With SevenNet-0 (machine-learned potential), we obtain for tetragonal zinc orthosilicate (Zn2SiO4) [I-42d, tetragonal] ((001)-plane biaxial strain: -1%) a V/N of 11.7 A^3/atom. In the lab, unstrained Zn2SiO4 (R-3) shows a volume of 12.42 Å³/atom (diffraction).